BaIr2B2 (I4/mmm): theory against experiment

Lattice constant a
- calculated, PBE: 3.955 Å
- calculated, r2SCAN: 3.943 Å
- calculated, PBEsol: 3.912 Å
- experiment: 3.935 Å

Lattice constant c
- calculated, PBE: 11.47 Å
- calculated, r2SCAN: 11.45 Å
- calculated, PBEsol: 11.26 Å
- experiment: 11.407 Å